Computed values

NbGe$_3$ (P222$_1$) by r²SCAN => volume per atom 18.0 Å³/atom
RuInO$_3$ (P31c) by r²SCAN => volume per atom 11.7 Å³/atom
SrAcFeReO6 (P4/mmm, No. 123) by r2SCAN+U => volume per atom 12.8 Å³/atom
Pt$_4$CoLa (P6/mmm) by GGA-PBEsol => volume per atom 17.4 Å³/atom
Mn7C (Cmmm) by r²SCAN => volume per atom 13.4 Å³/atom
TiSi2N4 (Pnma) by r²SCAN => volume per atom 11.3 Å³/atom
Sn$_2$Zn$_2$Sr (P2$_1$/m) by r²SCAN => volume per atom 24.3 Å³/atom
Sr2LaSi (P21/c) by r²SCAN => volume per atom 40.5 Å³/atom
Fe$_2$ZnGeN$_4$ (I2$_1$2$_1$2$_1$) by r²SCAN => volume per atom 11.2 Å³/atom
BaLiAs (P$\bar{6}$m2) by r2SCAN+rVV10 => volume per atom 26.8 Å³/atom
YMnScS4 (Imma) by r²SCAN => volume per atom 22.8 Å³/atom
HgCuPCl (Cmmm) by r2SCAN+rVV10 => volume per atom 23.4 Å³/atom
Cu3HfO5 (P1) by r²SCAN => volume per atom 11.1 Å³/atom
Mn6Fe17O32 (P-1) by r2SCAN+U => volume per atom 11.1 Å³/atom
Mg3Be4P4S (R-3m) by r2SCAN+rVV10 => volume per atom 14.7 Å³/atom
PtCuAgS$_2$ (Pmm2) by r2SCAN+rVV10 => volume per atom 17.5 Å³/atom
Nb$_2$ScZnN$_5$ (C2/m) by r²SCAN => volume per atom 11.9 Å³/atom
B$_2$SO$_6$ (Ibam) by HSE => volume per atom 9.7 Å³/atom
FeGeF7 (Imma) by r2SCAN+U+rVV10 => volume per atom 13.0 Å³/atom
Sn$_2$Ir$_{11}$RhSc$_2$B$_2$ (Pmm2) by r²SCAN => volume per atom 14.4 Å³/atom
C$_{42}$H$_{22}$O$_2$N$_6$S$_8$ (P$\bar{1}$) by rev-vdW-DF2 => volume per atom 11.0 Å³/atom
Zr$_3$Sb$_2$S$_8$ (R$\bar{3}$m) by HSE06+D3 => volume per atom 22.8 Å³/atom
CuY$_3$As$_2$O$_2$ (R3m) by r2SCAN+rVV10 => volume per atom 18.3 Å³/atom
SiO$_2$ (I$\bar{4}$3m) by r2SCAN0 => volume per atom 18.8 Å³/atom; vs measured: SiO2 (P3121): volume 12.58 Å³/atom (diffraction)